First-principles data

At the TASK level, In4Al3P6Bi (Cm) (remark: doubtful) shows a hole effective mass (harmonic mean over directions) of 0.290 m_0.
At the PET-OMat-S+D3(BJ) (machine-learned potential) level, lithium niobite (P63/mmc, #194) (-3% uniaxial strain along [11-20], other dimensions held) shows an E_strain of 12.43 meV atom⁻¹ and an axial stress under uniaxial loading (tensile positive) of -14.22 GPa.
At the r²SCAN+rVV10 level, Mg1 S6 Ta2 (Imm2, #44) (remark: doubtful: it includes the strain energy of another functional's geometry) shows a formation energy from the elements of -1.07 eV per atom.
According to BEEF-vdW, ordered W0.5Mo0.5Si (P-6m2, #187) has a density of states N(E) averaged over approximately E_F ± 0.2 eV of 0.358 states/eV per atom and an avg. Fermi velocity v_F of 4.306 10⁵ m/s.
At the mTASK level, Ag1 In5 S8 (P-42m, #111) shows a hole effective mass (harmonic mean over directions) of 1.538 m_0.
At the r²SCAN level, MoSi2-type Ti2Pd (I4/mmm, #139) (-2.25% uniaxial strain along [100]) shows a min. optical phonon freq. at Γ (imag. as negative) of 151.3 1/cm.
According to MS-B86bl, Cu1 Si1 Sr1 (P4/nmm, #129) has a density of states N(E) averaged over approximately E_F ± 0.2 eV of 0.471 states/eV per atom.
At the GGA-PBEsol level, Cd1 Cu2 I4 (I-42m, #121) shows an incompressibility of 21 GPa.
At the HSE level, C4 Ge3 Ti1 (P3m1, #156) (on the lattice of TiSi3C4) shows a calculated E_g^dir of 2.343 eV.
According to HSE06+D3, Al1 Cl1 S1 (P3m1, #156) (+1.5% uniaxial strain along [1-100], other dimensions held) (remark: doubtful: the cell may not be fully relaxed; without LO-TO splitting) has a top zone-centre optical mode of 587 1/cm.
According to PET-OMAD-S (machine-learned potential), Cu2HgSiS4 (I-42m) has a volume of 18.7 Å^3/atom.
At the r²SCAN level, Fe1 Pt2 (Immm, #71) (remark: without LO-TO splitting) shows a top zone-centre optical mode of 216 1/cm.
According to AM05, hexagonal close-packed elemental magnesium (-3.6% uniaxial strain along [11-20]) has a volume of 22.2 Å^3/atom. As measured, unstrained Mg (P63/mmc) has a volume of 23.24 Å³/atom (diffraction).
According to LDA, Ir1 Na1 S2 (R-3m, #166) has a conduction-band effective mass of 0.27 m_0.
According to SOGGA, Mo6 Nb1 V1 (Amm2, #38) has a volume of 15.2 Å^3/atom.
At the WC level, Cu2 Hg1 Pb1 S4 (I-42m, #121) (+2% biaxial strain in the (001) plane) shows a min. optical phonon freq. at Γ (imag. as negative) of 44.83 1/cm.
According to HSE, Y2GaTe (R-3m) (remark: doubtful: it includes the strain energy of another functional's geometry) has a formation energy from the elements of -1.12 eV per atom.
According to HSEsol, Ir5 Re1 (Cmmm, #65) (+3% biaxial strain in the (001) plane) has a volume of 14.3 Å^3/atom.
At the GGA-PBEsol level, S1 Se2 Zn3 (P3m1, #156) shows a calculated energy band gap of 1.33 eV.
At the SCAN level, Ba1 Ge1 Mg2 Si1 Sr1 (Imm2, #44) shows a density of states N(E) averaged over approximately E_F ± 0.4 eV of 0.099 states/eV per atom.
According to LDA, SnSi9 (R3m) (remark: doubtful: it includes the strain energy of another functional's geometry) has a formation energy from the elements of 0.07 eV per atom.
At the r²SCAN level, Be3 Fe1 (P4/mmm, #123) (-0.8% uniaxial strain along [110]) (remark: not the ground state) shows a net magnetic moment μ of 0.00 μB per atom.
According to GGA-PBEsol, In1 Sr4 Zn1 (P4/mmm, #123) (+2.4% uniaxial strain along [001], other dimensions held) (remark: without LO-TO splitting) has a top zone-centre optical mode of 109 1/cm.
At the SOGGA level, K2CdCl2Br2 (I4/mmm) shows a min. optical phonon freq. at Γ (imag. as negative) of 29.71 1/cm, a one-third of the trace of the high-frequency dielectric tensor of 3.090, a n_avg (long-wavelength limit, mean over directions) of 1.758 and a Δn (n_e − n_o) of 0.006.
According to r²SCAN+rVV10, L12 Ni3Fe (Pm-3m) has a net magnetic moment μ of 1.32 μB per atom. In experiments on it, the saturation moment per atom is 1.22 μB (single crystal, 300 K, atomically ordered, volume magnetization).
According to PET-MAD-S 1.6 (machine-learned potential), K3ZnF6 (P-1) (remark: without LO-TO splitting) has a top zone-centre optical mode of 485 1/cm.
At the PET-OMat-S (machine-learned potential) level, Ir5 Ni1 (P4/mmm, #123) shows a formation energy from the elements of 0.01 eV per atom.
At the HSE level, Ge2 N2 O1 (Imm2, #44) (+1.6% biaxial strain in the (001) plane) shows a calculated energy band gap of 4.00 eV.
According to r²SCAN, AuSi (Immm) has a volume of 18.3 Å^3/atom.
According to PET-MAD-S 1.6 (machine-learned potential), lithium azide (R-3m, #166) has a min. optical phonon freq. at Γ (imag. as negative) of 108.2 1/cm.
According to GFN1-xTB (tight binding), Al3 As2 In1 P2 (R3m, #160) (+1% biaxial strain in the (0001) plane) has a volume of 23.0 Å^3/atom.
At the HSE level, Au1 Pt2 Zn3 (P4/mmm, #123) (at 4.5 GPa) shows a min. optical phonon freq. at Γ (imag. as negative) of 49.89 1/cm.